compound	space group	system	method	V/N [Å3/atom]	measured
Sc2Cl3	C2/m, no. 12	spin-unpolarized	HSEsol	23.0	-
ReF4	Cmce, no. 64	-	r2SCAN+rVV10	12.4	-
BaTe	F-43m, no. 216	-	DFT-r2SCAN	59.9	BaTe (Fm-3m): volume = 42.62 Å³/atom (diffraction)
Ta3Co2B3	Cmcm, no. 63	-	DFT-PBE	11.1	-
ZrSe2	P-3m1, no. 164	-	DFT-PBE	28.7	-
CoMn(TeO3)2	Cm	-	r2SCAN+U	15.5	-
LiAgO2	C2/m, no. 12	-	DFT-r2SCAN	10.8	-
CsNbI4Cl2	C2/m, no. 12	-	HSEsol	39.5	-
RbSrLaI6	P312, no. 149	-	r2SCAN+rVV10	49.8	-
α-RbN3	I4/mcm	-	r2SCAN+rVV10	18.0	-
Na5NiS4	P21/m	-	DFT-r2SCAN	21.8	-
KAuBr2	P2_1/c, no. 14	-	r2SCAN+rVV10	30.6	-
Co3Zn	Pm-3m, no. 221	-	DFT-PBE	11.6	-
TlMoCl4	P-1	-	r2SCAN+rVV10	24.3	-
TaO(PO4)	P4/n, no. 85	-	DFT-r2SCAN	11.9	TaO(PO4) (P21/c): volume = 14.08 Å³/atom (diffraction)
Ce2ThO5	R-3m, no. 166	-	DFT-r2SCAN	15.3	-